| compound | symmetry | case | functional | remark | highest Γ-point phonon frequency [cm^-1] | measured |
|---|---|---|---|---|---|---|
| LuCs3F6 | Fm-3m | - | DFT (PBEsol) | without LO-TO splitting | 500 | - |
| MoAl2 | P6422 | - | MACE-MPA-0 (machine-learned potential) | without LO-TO splitting | 291 | - |
| MgAu2F8 | I422 | - | PET-MAD-S 1.6 (machine-learned potential) | without LO-TO splitting | 576 | - |
| Co3Ru7 | P-6m2 | - | PET-OMat-S (machine-learned potential) | without LO-TO splitting | 265 | - |
| magnesium chloride (MgCl2) | - | ultrathin sheet, +0.5% biaxial strain in its plane | WC | without LO-TO splitting | 404 | - |
| PtCoMnNb | Pmmm | - | PET-OMat-S (machine-learned potential) | without LO-TO splitting | 247 | - |
| PtRb4As2 | R-3m | - | PET-OMat-S (machine-learned potential) | without LO-TO splitting | 249 | - |
| C2H4O2SSe | Pc | at 3 GPa | r2SCAN+D3(BJ) | without LO-TO splitting | 3228 | - |
| MoIrO5 | Pmma | - | DFT (PBEsol) | without LO-TO splitting | 842 | - |
| BiScPb2O6 | Fm-3m | - | SevenNet-0 (machine-learned potential) | without LO-TO splitting | 772 | - |
| FeSc2Mg | P4/mmm | +2% biaxial strain in the (001) plane, other dimensions held | hybrid DFT (HSE06) | without LO-TO splitting | 290 | - |
| Zn3CaSe3Te | R3m | - | DFT (PBEsol) | without LO-TO splitting | 258 | - |
| TiSc3O | Pm-3m | - | hybrid DFT (HSE06) | not the ground state; without LO-TO splitting | 356 | - |
| BiSb5Te9 | P3m1 | - | BEEF-vdW | without LO-TO splitting | 160 | - |
| Be2KBO3H2 | R32 | - | SevenNet-l3i5 (machine-learned potential) | doubtful: it relaxed to a cell whose proportions differ from the given one's by over 8%; without LO-TO splitting | 2060 | - |
| B2 GaRu | Pm-3m | -0.75% biaxial strain in the (001) plane | PET-OMAD-S (machine-learned potential) | without LO-TO splitting | 227 | - |
| V2B | I4/mcm | - | PET-OMAD-S (machine-learned potential) | without LO-TO splitting | 616 | - |
| Al3Co2Ni | I4/mmm | - | PET-OMat-S (machine-learned potential) | without LO-TO splitting | 371 | - |
| PbH3BrClF | Pnma | at 2 GPa | r2SCAN+D3(BJ) | without LO-TO splitting | 1959 | - |
| CdAl2O4 | P21/m | - | SevenNet-l3i5+D3(BJ) (machine-learned potential) | without LO-TO splitting | 762 | - |
| gray arsenic | R-3m | - | r2SCAN+D3(BJ) | without LO-TO splitting | 259 | highest zone-centre phonon = 255.7 cm⁻¹ (single crystal, Raman scattering at room temperature) |
| Ra2Sr2SiGe | P-4m2 | - | DFT (PBEsol) | without LO-TO splitting | 186 | - |
| ScBi3Ti2O9 | C2/m | - | MACE-MPA-0 (machine-learned potential) | without LO-TO splitting | 613 | - |
| TiNiSi3 | Cmmm | - | DFT (PBEsol) | without LO-TO splitting | 544 | - |
| AlScYN3 | Imm2 | - | PET-OMAD-S+D3(BJ) (machine-learned potential) | without LO-TO splitting | 617 | - |
| Zr4C2AsO | R-3m | - | SevenNet-l3i5 (machine-learned potential) | without LO-TO splitting | 533 | - |
| Y3Pt2AuIn3 | P-62m | - | hybrid DFT (HSE06) | without LO-TO splitting | 182 | - |
| Li4BaGeSi2 | P4/mmm | - | DFT (PBEsol) | without LO-TO splitting | 437 | - |
| SnLa2SrO6 | R-3 | - | WC | without LO-TO splitting | 605 | - |
| CuInTe2 | Pm | - | r2SCAN+D3(BJ) | without LO-TO splitting | 198 | - |
| Sc6O | P-31m | - | DFT (PBEsol) | without LO-TO splitting | 379 | - |
| C31H16Br2N9 | P-1 | at 3 GPa | r2SCAN+D3(BJ) | without LO-TO splitting | 3324 | - |